First-principles data

Formula  Symmetry  Case  Theory  Remark  Result  experiment
B19 MoIr  Pmma, no. 51  -  MACE-MPA-0 (machine-learned potential)  -  volume 15 Å³ per atom  volume 14.64 Å³/atom (diffraction)
Na2HfBr2I4  C2/m, no. 12  -  r2SCAN  without LO-TO splitting  highest zone-center phonon 191 cm⁻¹  -
SrZnSi3  I4mm, no. 107  -  rev-vdW-DF2  -  density of states within about 0.2 eV of the Fermi level 0.299 states/eV per atom  -
InGaAl4N4P2  Cm  -  PBEsol  -  density of states within about 0.4 eV of the Fermi level 0.088 states/eV per atom; shear modulus (Hill average) 56.47 GPa; Young's modulus (Hill average) 147.7 GPa; highest zone-centre vibration of the computed cell 704.8 cm⁻¹; energy of mixing from InAl2N2P and GaAl2N2P in the P3m1 structure -1.887 meV/atom; Poisson's ratio (Hill average) 0.308  -
Bi12SnO20  I23, no. 197  ε_[111] = -3.6%, uniaxial  r2SCAN  -  lattice constant a 10.22 Å; density 9.173 g/cm³; mean distance to the nearest neighbour 2.078 Å; shortest distance from O to its first shell of neighbours 1.956 Å; longest distance from O to its first shell of neighbours 2.260 Å; mean transverse strain 1.224 %  -
rhombohedral potassium niobate  -  -  r2SCAN+D3(BJ)  without LO-TO splitting  highest zone-center phonon 588 cm⁻¹  highest zone-centre phonon 600 cm⁻¹ (A1(TO) frequency)
TiNbVBi  I4/mmm, no. 139  +1% isotropic strain within the (100) plane  HSE06  without LO-TO splitting  highest zone-center phonon 254 cm⁻¹  -
Br4I3Cl  Imm2, no. 44  -  PET-OMAD-S+D3(BJ) (machine-learned potential)  -  formation energy -0.5 eV per atom  -
SrMgO2  R-3m, no. 166  -  AFQMC  -  cohesive energy 4.995 eV/atom  -
MgTiRhIn  F-43m, no. 216  -  PBEsol  -  hole mass (harmonic mean over directions) 0.936 m_e; shear modulus (Hill average) 39.14 GPa; Young's modulus (Hill average) 106.8 GPa; elastic constant C11 151.6 GPa; elastic constant C12 120.3 GPa  -
Bi2STeCl2  P3m1, no. 156  -  HSE06+D3  -  calculated band gap 1.6 eV  -
MgTiF6  Fm-3m  on the lattice of MgHfF6  HSE06  -  calculated smallest direct gap 6.647 eV  -
CdZnSeTe  P3m1  -4.5% biaxial strain in the (0001) plane, other dimensions held  r2SCAN  -  lowest optical phonon at the zone centre (negative if imaginary) 13.08 cm⁻¹  -
MnCuZn6  P4/mmm, no. 123  -  PBEsol  doubtful: it relaxed to a cell whose proportions differ from the given one's by over 8%  density of states within about 0.2 eV of the Fermi level 0.412 states/eV per atom; spin polarisation near the Fermi level -34.02 %; largest spin moment on one atom 2.943 μB  -
TiNbSe4  P2/m  -  r2SCAN+D3(BJ)  -  density 5.790 g/cm³; mean distance to the nearest neighbour 2.560 Å; lattice constant a 6.082 Å; lattice constant b 3.504 Å; lattice constant c 6.145 Å; β of the conventional cell 90.02 °  -
CaCuSi3  I4mm, no. 107  in the CaPtSi3 lattice  optB86b-vdW  -  density of states within about 0.2 eV of the Fermi level 0.214 states/eV per atom  -